rev-vdW-DF2 run on tetragonal Zr2Ir in I4/mcm finished: lowest optical phonon at the zone centre (negative if imaginary) = 69.48 cm⁻¹
r²SCAN+SOC run on tetragonal ordered Sr2Sb0.5As0.5 in P4/mmm finished: energy of formation = -1.03 eV per atom
PET-OMat-S (machine-learned potential) run on monoclinic ordered In0.5Ga0.5AlBSb3 in Cm finished: energy of formation = 0.22 eV per atom
PET-OMat-S (machine-learned potential) run on rhombohedral Sc2RhZn3 in R-3m finished: bulk modulus = 103 GPa
WC run on rhombohedral BaPdAgCd in R3m finished: density of states within about 0.2 eV of the Fermi level = 0.456 states/eV per atom, mean Fermi velocity = 5.962 10⁵ m/s
r2SCAN run on rhombohedral CdHfN2 in R-3m, -1.6% biaxial strain parallel to (0001) finished: volume = 12.4 Å³ per atom
r2SCAN run on C49 TiSi2, -1% biaxial strain parallel to (100) finished: lattice constant a = 3.549 Å, lattice constant b = 13.38 Å, lattice constant c = 3.529 Å, density = 4.124 g/cm³, mean distance to the nearest neighbour = 2.481 Å, shortest distance from Ti to its first shell of neighbours = 2.569 Å [lab value: TiSi2 (Cmcm): a = 3.55, b = 13.49, c = 3.55 Å (film, X-ray diffraction, on the paper's own axes); unstrained TiSi2 (C49, Cmcm): density = 3.85 g/cm³ (X-ray)]
r2SCAN run on YNiAl2 in P4/mmm finished: density = 4.733 g/cm³, mean distance to the nearest neighbour = 2.835 Å, mean distance from Y to its 8 nearest neighbours = 2.906 Å, mean distance from Ni to its 8 nearest neighbours = 2.906 Å
r2SCAN run on tetragonal BeCuAgGeSe4 in I-4 finished: density = 5.442 g/cm³, mean distance to the nearest neighbour = 2.354 Å, lattice constant a = 5.429 Å, lattice constant c = 11.78 Å, mean distance from Cu to its 4 nearest neighbours = 2.409 Å, mean distance from Ag to its 4 nearest neighbours = 2.586 Å
GW (G₀W₀@PBE) run on cubic ordered Mg0.25Zn0.75Te in P-43m, (110) plane strained biaxially by +3%, remaining dimensions unchanged finished: calculated smallest direct gap = 1.824 eV [lab value: unstrained Mg0.25Zn0.75Te (alloy, F-43m): band gap = 2.4 eV (UV-vis-NIR transmittance)]
HSE06 run on monoclinic Cs4H4TeS3 in Cm finished: calculated smallest direct gap = 2.190 eV
PBEsol run on LaInTe2 in Amm2 (remark: doubtful: the gap is so narrow that the bands may be crossed or inverted) finished: calculated smallest direct gap = 0.264 eV
r2SCAN run on monoclinic BaSr2La3N3O3 in Cm finished: mean distance from Ba to its 6 nearest neighbours = 2.806 Å, mean distance from Sr to its 6 nearest neighbours = 2.700 Å
HISS run on LaPtInGa2 in F222 finished: density of states within about 0.4 eV of the Fermi level = 0.362 states/eV per atom
revM06 run on rhombohedral CuCN in R3m finished: calculated band gap = 6.11 eV
PBEsol run on SiGeO4 in P1, +1% biaxial strain in the (100) plane, other dimensions held finished: lowest optical phonon at the zone centre (negative if imaginary) = 60.02 cm⁻¹, mean electronic relative permittivity = 2.767, long-wavelength refractive index (mean over directions) = 1.663
r2SCAN run on tetragonal Sc6CoNi3Zn2 in I4mm (remark: doubtful: the cells may be in different spin or electronic states, so their differences needn't come from the stated change) finished: density of states within about 0.4 eV of the Fermi level = 0.636 states/eV per atom, highest zone-centre vibration of the computed cell = 274.4 cm⁻¹, energy of mixing from Sc3Co2Zn and Sc3Ni2Zn in the P4/mmm structure = 19.07 meV/atom
LDA run on MgY2F8 in C2/m finished: volume = 12.3 Å³ per atom
EV93 run on cubic Sr2H3F in Pn-3m finished: mean electron mass = 0.60 electron masses
PET-OMAD-S+D3(BJ) (machine-learned potential) run on monoclinic MgCu2In2S5 in Cm, +3% biaxial strain parallel to (010) (remark: without LO-TO splitting) finished: top optical phonon = 373 cm⁻¹
PBEsol run on Rb2LiOCl in P4/mmm finished: mean electron mass = 0.40 electron masses
PBEsol run on α-KHF2 in I4/mcm finished: energy of formation = -2.32 eV per atom [lab value: formation enthalpy = -930.9 kJ/mol, or -2.412 eV/atom (tetragonal, 298 K)]
LDA run on monoclinic Ta2Ti2CN3 in Pm finished: net moment = 0.00 μB per atom
PET-OMat-S (machine-learned potential) run on monoclinic Ti2TaMoC4 in P2/m finished: bulk modulus = 290 GPa
HSE06 run on ZrPdAg in P4/nmm finished: density of states within about 0.2 eV of the Fermi level = 0.382 states/eV per atom
HSE06 run on trigonal ZnO in P3m1, -1.2% biaxial strain parallel to (0001) finished: lowest optical phonon at the zone centre (negative if imaginary) = 58.62 cm⁻¹
r2SCAN run on GaAl3N2P2 in Pm, +4.5% uniaxial strain along [001] finished: energy relative to the unstrained cell = 17.09 meV/atom, uniaxial stress, positive in tension = 8.245 GPa
PBEsol run on cubic ScIr2Pb in Fm-3m finished: volume = 17.2 Å³ per atom
CHGNet 0.3.0 (machine-learned potential) run on orthorhombic ScFeO3 in Amm2 (remark: not the ground state; without LO-TO splitting) finished: top optical phonon = 569 cm⁻¹
PBEsol run on tetragonal CsAgH3 in I4/mmm finished: bulk modulus = 14 GPa
PBEsol run on monoclinic ordered Ga0.5Al0.5As in P2_1/m finished: volume = 23.3 Å³ per atom
r²SCAN-L run on trigonal YSc3In2N6 in P3m1, +4.5% biaxial strain parallel to (10-10) finished: energy relative to the unstrained cell = 54.88 meV/atom, mean in-plane stress, positive in tension = 14.84 GPa